Calculated properties

We ran r2SCAN shifted to the HSE06 gap on Zn2K2TeO6 (C2/m) and found that its refractive index at 589 nm normal to the ab plane is 1.74, its refractive index n along [100] at λ = 589 nm is 1.81 and its nb(589 nm) is 1.81. When TbDy(PO4)2 (I-4m2) is calculated with r²SCAN, the electron effective mass in the ab plane is 1.5 m₀ and the electron effective mass along [001] is 2.0 m₀. When In14Mg20K3 (Pm-3m) is calculated with r²SCAN, the 5s-projected local density of states at the Fermi level per eV per indium atom is 0.031 and the 5p-projected local density of states at the Fermi level per eV per indium atom is 0.33. When SrB4O6F2 (P-1) is calculated with r²SCAN, the valence-band separation Ev1 − Ev2 is 0.00 eV. We ran r²SCAN on Pd3HgH (Pm-3m) and found that its Pd 4d electron count per atom (filled states) is 9.5, its normalized first moment of the occupied Pd 4d projected density of states about EF is -2.22 eV, its Hg 5d electron count per atom (filled states) is 9.9, its normalized first moment of the occupied Hg 5d projected density of states about EF is -7.15 eV, its H 1s electron count per atom (filled states) is 1.1 and its normalized first moment of the occupied H 1s projected density of states about EF is -6.95 eV. We ran r²SCAN on Ba3CaSi2 (Ibam) and found that its conduction-band density-of-states effective mass is 0.24 m₀, its CB effective density of states at 300 K is 2.9e+18 cm⁻³, its energy difference between the first and second conduction bands is 0.63 eV, its effective mass of a hole (m*h) is 0.48 m₀, its hole density-of-states effective mass is 0.58 m₀ and its hole effective density of states (Nv) at 300 K is 1.1e+19 cm⁻³. When Al8CoY2 (P4/mmm) is calculated with r²SCAN, the theoretical bandgap energy is 0.00 eV. We ran r2SCAN+U on FeCuBaF7 (C2) and found that its average volume per atom is 13.1 Å3/atom. As measured, FeCuBaF7 (Cc) has a volume of 13.19 Å³/atom (diffraction).